DFT results

According to r2SCAN, AgCuCdGeS4 [I-4] (remark: without LO-TO splitting) has a top zone-centre optical mode of 366 cm-1.

According to HSE06, NaLiZrSe3 [C2/m] (-0.8% biaxial strain in the (001) plane) (remark: without LO-TO splitting) has a top zone-centre optical mode of 287 cm-1.

At the PET-MAD-S 1.6 (machine-learned potential) level, Ti2Rh [I4/mmm] (under uniaxial strain of -3% in the [001] direction, other dimensions fixed) (remark: without LO-TO splitting) shows a top zone-centre optical mode of 351 cm-1.

At the PET-OMAD-S (machine-learned potential) level, SiGe9 [I-4m2] (uniaxially strained by +0.8% along [110]) (remark: without LO-TO splitting) shows a top zone-centre optical mode of 378 cm-1.

At the r2SCAN level, Mg4Se3O [P-43m] (remark: without LO-TO splitting) shows a top zone-centre optical mode of 407 cm-1.

At the PBEsol level, CdTl4Sb4S [R3m] (remark: without LO-TO splitting) shows a top zone-centre optical mode of 238 cm-1.

At the PET-OMat-S (machine-learned potential) level, ScNbO4 [C2/c] (remark: without LO-TO splitting) shows a top zone-centre optical mode of 778 cm-1.

At the r2SCAN level, CoRh2Pt [I-4m2] (remark: without LO-TO splitting) shows a top zone-centre optical mode of 241 cm-1.

According to PBEsol, YScO4 [Cm] (+2% biaxial strain in the (010) plane) (remark: without LO-TO splitting) has a top zone-centre optical mode of 901 cm-1.

According to PBEsol, Na2HgSiSe4 [I-42m] (remark: without LO-TO splitting) has a top zone-centre optical mode of 428 cm-1.

At the r2SCAN level, KAgSe [P4/nmm] (remark: without LO-TO splitting) shows a top zone-centre optical mode of 145 cm-1.

According to MACE-MPA-0 (machine-learned potential), Hf2Ti2N3 [Imm2] (remark: without LO-TO splitting) has a top zone-centre optical mode of 557 cm-1.

At the r2SCAN level, KCuO [Cmcm] (remark: without LO-TO splitting) shows a top zone-centre optical mode of 628 cm-1.

According to MACE-MPA-0 (machine-learned potential), AgNb3O8 [C2/c] (remark: without LO-TO splitting) has a top zone-centre optical mode of 844 cm-1.

According to MACE-MPA-0 (machine-learned potential), Pb2AsI [R3m] (remark: without LO-TO splitting) has a top zone-centre optical mode of 134 cm-1.

According to HSE06, Sc3W2Se [Immm] (remark: without LO-TO splitting) has a top zone-centre optical mode of 370 cm-1.

At the r2SCAN level, TaRuP [F-43m] (remark: without LO-TO splitting) shows a top zone-centre optical mode of 286 cm-1.

At the r2SCAN level, MgAl2O4 spinel [Fd-3m] (-1.2% uniaxial strain along [111]) (remark: without LO-TO splitting) shows a top zone-centre optical mode of 776 cm-1. As measured, unstrained MgAl2O4 (cubic spinel, Fd-3m) has a highest zone-centre phonon of 768 cm⁻¹ (single crystal, confocal Raman).

At the r2SCAN level, Ag2ZnGeSe4 [I-4] (remark: without LO-TO splitting) shows a top zone-centre optical mode of 259 cm-1.

At the r2SCAN level, MgCdO2 [R3m] (biaxial ε_∥ = +1.2%, (0001) plane) (remark: without LO-TO splitting) shows a top zone-centre optical mode of 567 cm-1.

According to PET-MAD-S 1.6 (machine-learned potential), FeSi [Pm-3m] (remark: without LO-TO splitting) has a top zone-centre optical mode of 346 cm-1. Measurements on FeSi (cubic B20, P213) find a highest zone-centre phonon of 454 cm⁻¹ (single crystal, 4 K, far-infrared reflectivity).

At the PET-OMat-S (machine-learned potential) level, HgSnBiAs [I212121] (remark: without LO-TO splitting) shows a top zone-centre optical mode of 184 cm-1.

At the PBEsol level, Pt3In4 [R-3m] (remark: without LO-TO splitting) shows a top zone-centre optical mode of 168 cm-1.

According to r2SCAN, SnB2TiS6 [R-3] (biaxial ε_∥ = +1%, (0001) plane) (remark: without LO-TO splitting) has a top zone-centre optical mode of 803 cm-1.

At the PBEsol level, AgPbCl3 [Pm] (remark: without LO-TO splitting) shows a top zone-centre optical mode of 232 cm-1.

At the HSE06 level, Ti6HfAl [P-6m2] (biaxial ε_∥ = +1%, (0001) plane) (remark: without LO-TO splitting) shows a top zone-centre optical mode of 274 cm-1.

According to HSE06, CaY2SnO6 [R3] (+3% biaxial strain in the (10-10) plane) (remark: without LO-TO splitting) has a top zone-centre optical mode of 587 cm-1.

At the PBEsol level, TiPd3Zn2 [P4/mmm] (remark: without LO-TO splitting) shows a top zone-centre optical mode of 258 cm-1.

According to r2SCAN, MgHgO2 [R-3m] (pressurized to 4 GPa) (remark: without LO-TO splitting) has a top zone-centre optical mode of 702 cm-1.

According to PET-OMAD-S (machine-learned potential), Ti3C2Ga [P63/mmc] (remark: without LO-TO splitting) has a top zone-centre optical mode of 666 cm-1.

At the PET-OMat-S (machine-learned potential) level, TaFePtPd [I-4m2] (+2% biaxial strain in the (001) plane) (remark: without LO-TO splitting) shows a top zone-centre optical mode of 187 cm-1.

According to PBEsol+D3(BJ), KSr2O6I [R-3] (remark: without LO-TO splitting) has a top zone-centre optical mode of 711 cm-1.